Calculated properties

Na3Sn (space group Fm-3m); r2SCAN; density: 2.82 g/cm³; energy above competing phases: 45 meV/atom; cohesive energy: 1.81 eV/atom; states at Fermi level: 0.66 per eV per atom
Li3ClF6 (space group Cm, #8); HSE06 (remark: without LO-TO splitting); top optical phonon: 701 cm-1
ordered Rb0.5K0.5Cu2Si (space group R-3m, #166); r2SCAN; volume: 22.2 Å³/atom
Tl2PtAs2S6 (space group P-3); r2SCAN; mean electron mass: 0.74 m_e
Ba2HgWO6 (space group I-42m, #121); HSE06; calculated least direct gap: 3.89 eV; density: 6.66 g/cm³; energy above competing phases: 178 meV/atom
NaTaW2S6 (space group P-62m, #189), temperature: 300; r2SCAN; lattice thermal conductivity in its best direction at 300 K by the Boltzmann equation in r2SCAN: 19.14 W/(m K); lattice thermal conductivity in r2SCAN at 300 K in the worst direction: 0.79 W/(m K); ratio of the lattice thermal conductivity in r2SCAN at 300 K in the best direction to that in the worst: 24.1; mean lattice thermal conductivity with one isotope of each element at 300 K by the Boltzmann equation in r2SCAN: 13.46 W/(m K); mean width of the phonons, as a share of their frequency, in r2SCAN at 300 K: 0.7 %; share of the lattice thermal conductivity that is tunnelling between modes at 300 K by the Boltzmann equation in r2SCAN: 1 %
TlTaB2O6 (space group Pmn21); r2SCAN (remark: without LO-TO splitting); top optical phonon: 1510 cm-1
Ba2N3 (space group P-1, #2), wavelength: 633, thickness: 10; r2SCAN; least plasma energy over polarisations: 0.84 eV; width of the clear window above the lowest plasmon: 0.00 eV; reflectance at 633 nm: 58 %; plasmonic quality −ε1/ε2 at 633 nm: 0.65; lightness L*: 74; redness a*: 3
NbPdSi (space group Pnma, #62); r2SCAN+rVV10; volume: 14.9 Å³/atom
Sr2NbO4 (space group P4/mmm, #123); r2SCAN+rVV10; energy of formation: -3.09 eV/atom
cesium hexafluoroniobate(V) (space group R-3, #148); r2SCAN; volume: 18.1 Å³/atom; vs measured: volume 18.22 Å³/atom (diffraction)
Hf3SbTe3 (space group P63/m, #176); PBEsol; net moment: 0.00 μB/atom
TaSeBr2 (space group Cmcm, #63); rev-vdW-DF2; density: 6.29 g/cm³; energy above competing phases: 148 meV/atom; states at Fermi level: 0.37 per eV per atom
Rh2IrZnAl2 (space group P4/mmm); r2SCAN; volume: 13.3 Å³/atom
KAgNiF6 (space group F-43m); r2SCAN+U; net moment: 0.00 μB/atom
SrTcB4 (space group Pbam, #55); a learned potential, quasi-harmonic to first order, on a structure that the potential relaxed and DFT didn't; mean linear thermal expansion at 300 K by a learned potential: 6.1 10⁻⁶/K; mean linear thermal expansion from 300 to 1000 K by a learned potential: 7.8 10⁻⁶/K; mean Grüneisen parameter at 300 K by a learned potential: 1.28; thermal pressure coefficient at 300 K by a learned potential: 3.22 MPa/K; thermal expansion along a at 300 K by a learned potential: 5.9 10⁻⁶/K; thermal expansion along b at 300 K by a learned potential: 6.3 10⁻⁶/K
TaTc (space group Pm-3m, #221); r2SCAN; energy of formation: -0.58 eV/atom
CaI3(SCN) (space group P21, #4); r2SCAN+rVV10; lowest optical vibration at Γ: -30 cm⁻¹; highest vibration at Γ, with the longitudinal shift: 2176 cm⁻¹
Ba4Sb2O (space group I4mm, #107); r2SCAN+rVV10; static permittivity: 22.0
scheelite hafnium germanate; r2SCAN; hole mass in the heaviest direction: 29.19 mₑ; holes' distance to the next band at their edge: 0.00 eV; electrons' least distance to the next band, among the states near their edge: 0.63 eV; holes' least distance to the next band, among the states near their edge: 0.00 eV; distance from the electrons' edge to the other spin's: 0.00 eV; distance from the holes' edge to the other spin's: 0.00 eV
thallous fluoride-I; r2SCAN+rVV10; calculated band gap: 2.12 eV
chalcopyrite lithium indium ditelluride; r2SCAN, for one domain at 0 K; size of the longitudinal piezoelectric coefficient d along c: 0.0 pC/N
Ga(NH3)H3 (space group R3m); HSE06+D3; volume: 9.6 Å³/atom
TlAgHgI4 (space group I-4); HSE06; energy of formation: -0.49 eV/atom